DFT results

* orthorhombic Cr1 Mn1 O8 Sb2 (Cmmm): DFT (PBEsol) cell volume per atom 10.9 Å³/atom
* Cr2InC (R3m): r2SCAN+rVV10 cell volume per atom 12.2 Å³/atom
* chalcopyrite CdGeAs<sub>2</sub> (I-42d): DFT (PBEsol) cell volume per atom 25.1 Å³/atom
* orthorhombic H2 Na1 O4 P1 (Fdd2): MACE-MPA-0 (machine-learned potential) cell volume per atom 10.8 Å³/atom [measured: H2 Na1 O4 P1 (P21/c): volume = 10.36 Å³/atom (30 K, diffraction)]
* hexagonal Cl3 Np1 (P6<sub>3</sub>/m): PBEsol+U cell volume per atom 25.0 Å³/atom [measured: volume = 25.36 Å³/atom (diffraction)]
* tetragonal Cu2 Hg1 S4 Sn1 (I-4): PET-MAD-S 1.6 (machine-learned potential) cell volume per atom 21.3 Å³/atom
* monoclinic Al1 Br1 S1 (P2<sub>1</sub>/m): r2SCAN+D3(BJ) cell volume per atom 26.4 Å³/atom
* tetragonal Ag4 Au1 Zn4 (I4/mmm): DFT (PBEsol) cell volume per atom 15.4 Å³/atom
* Sn2PtS3Se3 (P3m1), -1% uniaxial strain along [1-100]: HSE06+D3 cell volume per atom 23.1 Å³/atom
* monoclinic Bi2 Pd2 Sb1 Sn1 (Cm): BEEF-vdW cell volume per atom 26.1 Å³/atom
* rhombohedral In6 O1 (R-3m): DFT (PBEsol) cell volume per atom 30.4 Å³/atom
* tetragonal Se5 Sn1 Zn4 (I-4m2): hybrid DFT (HSE06) cell volume per atom 25.6 Å³/atom
* tetragonal Au2 In2 Sn3 (I4/mmm): DFT (PBEsol) cell volume per atom 23.0 Å³/atom
* HfZrTi2S4Se4 (C2/m), at 2 GPa: HSE06+D3(BJ) cell volume per atom 20.0 Å³/atom
* monoclinic B1 C1 Nb6 Si2 (C2/m): PET-OMat-S (machine-learned potential) cell volume per atom 14.9 Å³/atom
* orthorhombic Bi1 F3 (Cmcm): optB88-vdW cell volume per atom 13.7 Å³/atom [measured: Bi1 F3 (Fm-3m): volume = 12.09 Å³/atom (295 K, diffraction)]